Compound	Symmetry	Case	Method	Remark	Result	experiment
CsPbI2Br	Pmmm	-	PBEsol+D3(BJ)	-	computed VBM–CBM gap 1.87 eV	-
Y8C2BiPb3	Amm2, no. 38	-	DFT (LDA)	doubtful: it includes the strain energy of another functional's geometry	formation energy -0.66 eV atom⁻¹	-
C6H10N4O	P-1, no. 2	at 1 GPa	HSE06+D3	-	computed VBM–CBM gap 5.05 eV	-
MnFeCo4Ga2	R3m, no. 160	-	DFT-r2SCAN	-	average volume per atom 11.5 Å³ per atom	-
Cd6S2Se3Te	Pm, no. 6	ε_[001] = -0.8%, uniaxial	PBEsol+D3	-	hole eff. mass (directional harmonic avg.) 0.197 mₑ	-
C5H8F4N2O	C2/c, no. 15	-	r²SCAN+D3(BJ)	-	shortest C–neighbor distance in the first coordination shell 1.091 Å; longest C bond length in the first coordination shell 1.544 Å	-
TaO2	I41/a	-	r²SCAN+SOC	-	electron effective mass 1.67 mₑ	-
TaNbAsO7F	Amm2, no. 38	-	DFT-PBEsol	-	formation energy -2.31 eV atom⁻¹	-
Sc7Pd2Te2	Imm2, no. 44	-	DFT-r2SCAN	-	density of states within about 0.4 eV of the Fermi energy 0.863 states/eV per atom	-
Ta3NbRu2	Pm	-	MACE-MPA-0 (machine-learned potential)	-	average volume per atom 16.6 Å³ per atom	-
SiC	R-3m	-	GFN1-xTB (tight binding)	-	average volume per atom 11.7 Å³ per atom	SiC (R3m): volume = 10.34 Å³/atom (diffraction)
Pd5AuBi4	Immm, no. 71	-	DFT-r2SCAN	-	density of states within about 0.2 eV of the Fermi energy 0.475 states/eV per atom	-
CuAgIrBr6	R3, no. 146	-	rVV10	doubtful: the smearing may have much effect on the result	net magnetization 0.10 Bohr magnetons per atom	-
B4Al3NAs6	R3m, no. 160	-	PET-OMat-S (machine-learned potential)	without LO-TO splitting	highest optical phonon frequency at Γ 945 1/cm	-
Y4Ge3	I-43d	at 1.5 GPa	DFT (LDA)	-	average volume per atom 22.7 Å³ per atom	-
PtPd3Ni4	I4/mmm, no. 139	biaxial ε_∥ = +3%, (001) plane	DFT-PBEsol	-	average volume per atom 12.8 Å³ per atom	-
Ti2ZnGa	P4/mmm	-	DFT-PBEsol	-	average volume per atom 14.9 Å³ per atom	-
Sn2CdHgTe4	P2/m, no. 10	-	DFT-PBEsol	-	average volume per atom 29.2 Å³ per atom	-
Hf3Fe4Al	R-3m, no. 166	-	DFT-r2SCAN	-	density of states within about 0.2 eV of the Fermi energy 0.645 states/eV per atom; G_Hill 104.3 GPa; VRH-averaged elastic modulus E 263.7 GPa; C11 319.3 GPa; C12 110.4 GPa; C13 127.4 GPa	-
PbMg7S6Se2	P3m1, no. 156	at the lattice parameters of CdMg7S6Se2	HLE16	-	electron effective mass 1.59 mₑ	-
Hf2VSe4Te2	C2/m	-	r²SCAN+D3(BJ)	-	average V-site bond length (6 nearest neighbors) 2.540 Å	-
Cu2HgHfS3Se	Cm, no. 8	-	r²SCAN0	-	computed minimum direct energy gap 2.540 eV	-
Cu3MnSe2S2	Cmm2	-	DFT-PBEsol	-	density of states within about 0.2 eV of the Fermi energy 0.354 states/eV per atom; spin polarization P close to the Fermi level 99.26 %; maximum spin magnetic moment on a single atom 2.062 Bohr magnetons	-
Al2BiSbO8	Immm, no. 71	-	MACE-MPA-0 (machine-learned potential)	without LO-TO splitting	highest optical phonon frequency at Γ 710 1/cm	-
Sr2PtCd	R3m, no. 160	-	DFT-HSE06	-	average volume per atom 36.8 Å³ per atom	-
Co3Ni3In2	R3m	-	DFT-r2SCAN	-	formation energy 0.08 eV atom⁻¹	-
Ba4Rh2AgAuN2	I4/mmm, no. 139	-	r²SCAN+SOC	-	density of states within about 0.4 eV of the Fermi energy 0.405 states/eV per atom	-
half-Heusler ZrPdPb	-	-	DFT-r2SCAN	-	C44 58.53 GPa; Hill-averaged Poisson ratio 0.307; v_L (polycrystal) 4.331 km/s; isotropic aggregate V_S 2.284 km/s; θ_D^el 270.3 K	-
VZnCd2Pb3	C2/m	-	DFT-HSE06	not the ground state	net magnetization 0.46 Bohr magnetons per atom	-
WSSe	Pm, no. 6	-	rev-vdW-DF2	doubtful	electron effective mass 0.50 mₑ	-
B2 TiAu	-	-	HSEsol	-	computed VBM–CBM gap 0.00 eV	-
V7Rh	Im-3m, no. 229	-	DFT (LDA)	-	density of states within about 0.2 eV of the Fermi energy 1.229 states/eV per atom; G_Hill 48.82 GPa; VRH-averaged elastic modulus E 136.7 GPa; C11 365.2 GPa; C12 157.7 GPa; C44 27.88 GPa	-